Compound; Symmetry; Method; Remark; Result; observed
Ca2SiS4 (calcium thiosilicate); Pnma; HSE06 hybrid DFT; -; "calculated minimum direct band gap 4.26 eV; ρ_calc 2.25 g/cc; formation energy ΔEcp relative to the most competing phases -37 meV per atom"; -
GeSi4As; R-3m; r²SCAN+D4; -; calculated minimum direct band gap 0.74 eV; -
Bi2O2Se; I4/mmm; HSE06 hybrid DFT; -; calculated minimum direct band gap 2.20 eV; -
LuZnGaO4; P2_1/c; HSE06 hybrid DFT; -; "calculated minimum direct band gap 4.10 eV; ρ_calc 7.41 g/cc; formation energy ΔEcp relative to the most competing phases 24 meV per atom"; -
Ba3TiO5; I4/mcm; HSE06 hybrid DFT; -; "calculated minimum direct band gap 4.23 eV; calculated Eg^SOC 4.21 eV; ρ_calc 5.64 g/cc; formation energy ΔEcp relative to the most competing phases 4 meV per atom"; -
BeCdSn2As4; I-42m; HSE06 hybrid DFT; -; "calculated minimum direct band gap 0.67 eV; calculated Eg^SOC 0.55 eV"; -
CsAl3Sb2Te2; P4_2/mmc; HSE06+D3; -; "calculated minimum direct band gap 1.70 eV; calculated Eg^SOC 1.50 eV; ρ_calc 4.71 g/cc; formation energy ΔEcp relative to the most competing phases 25 meV per atom"; -
NaDyS2; R-3m; HSE06 hybrid DFT; 4f levels left out; calculated minimum direct band gap 4.06 eV; -
SrAg2O4; P4_2/mmc; HSE06 hybrid DFT; -; "calculated minimum direct band gap 2.50 eV; calculated Eg^SOC 2.39 eV"; -
La2O2Te (lanthanum oxytelluride); I4/mmm; HSE06 hybrid DFT; -; "calculated minimum direct band gap 3.06 eV; calculated Eg^SOC 2.58 eV"; -
Si2H2S3; P-42_1c; HSE06+D3; -; "calculated minimum direct band gap 4.20 eV; ρ_calc 2.09 g/cc; formation energy ΔEcp relative to the most competing phases -12 meV per atom"; -
AgCu3I4; Pmn2_1; HSE06 hybrid DFT; -; calculated minimum direct band gap 2.53 eV; -
Ca3SiO5 (C3S); R3m; HSE06 hybrid DFT; -; calculated minimum direct band gap 5.06 eV; -
Ba2Bi2O5; Pbam; HSE06 hybrid DFT; -; "calculated minimum direct band gap 1.74 eV; calculated Eg^SOC 1.14 eV"; -
ScOI; P4/m; HSE06 hybrid DFT; -; "calculated minimum direct band gap 3.63 eV; ρ_calc 3.09 g/cc"; -
SrZrGeO5; C2/c; HSE06 hybrid DFT; -; "calculated minimum direct band gap 5.49 eV; calculated Eg^SOC 5.49 eV"; -
EuAg2NiC16N12; Pm; HSE06 hybrid DFT; -; calculated minimum direct band gap 2.00 eV; -
LiAgHgSnS4; I-4; HSE06 hybrid DFT; -; "calculated minimum direct band gap 1.89 eV; calculated Eg^SOC 1.88 eV"; -
GaAl3O6; Cm; HSE06 hybrid DFT; -; "calculated minimum direct band gap 5.90 eV; ρ_calc 4.27 g/cc; formation energy ΔEcp relative to the most competing phases 16 meV per atom"; GaAl3O6 (alloy, R-3c): band gap = 7.88 eV (film, XPS energy-loss onset)
Ca3AgAlAs2Se2; P2/m; HSE06 hybrid DFT; -; "calculated minimum direct band gap 1.47 eV; calculated Eg^SOC 1.44 eV; ρ_calc 4.36 g/cc; formation energy ΔEcp relative to the most competing phases 25 meV per atom"; -
LiCaAs; P4/nmm; HSE06 hybrid DFT; -; "calculated minimum direct band gap 1.77 eV; calculated Eg^SOC 1.59 eV"; -
RbLi2Bi3Se3S3; C2/m; HSE06 hybrid DFT; -; "calculated minimum direct band gap 2.18 eV; calculated Eg^SOC 1.25 eV"; -
Ga4AlN5; I-4m2; HSE06 hybrid DFT; -; "calculated minimum direct band gap 3.21 eV; calculated Eg^SOC 3.20 eV"; Al0.2Ga0.8N (alloy, P63mc): band gap = 3.81 eV (film, photoluminescence peak)
TiO2 (titanium(IV) oxide); P-31m; HSE06 hybrid DFT; -; calculated minimum direct band gap 3.45 eV; TiO2 (anatase, I41/amd): smallest direct gap = 3.98 eV (experiment quoted from earlier work)
AuScO2; R-3m; HSE06 hybrid DFT; -; "calculated minimum direct band gap 2.95 eV; calculated Eg^SOC 2.69 eV; ρ_calc 8.23 g/cc; formation energy ΔEcp relative to the most competing phases 18 meV per atom"; -
SiAsS; P2/m; HSE06+D3; -; "calculated minimum direct band gap 1.69 eV; calculated Eg^SOC 1.41 eV; ρ_calc 3.34 g/cc; formation energy ΔEcp relative to the most competing phases 77 meV per atom"; -
B2SO6; P2_1/c; HSE06 hybrid DFT; -; calculated minimum direct band gap 8.52 eV; -
LaBiAl2O6; Cmc2_1; HSE06 hybrid DFT; -; calculated minimum direct band gap 5.24 eV; -
TlMgF3 (thallium magnesium trifluoride); Fd-3m; HSE06 hybrid DFT; -; calculated minimum direct band gap 1.97 eV; -
Cs4In3AlSi2P8; I222; HSE06 hybrid DFT; -; calculated minimum direct band gap 2.40 eV; -
LuB3C3; P-62m; HSE06 hybrid DFT; -; "calculated minimum direct band gap 1.64 eV; calculated Eg^SOC 1.05 eV"; -
InClF2; P3_221; HSE06 hybrid DFT; -; calculated minimum direct band gap 4.14 eV; -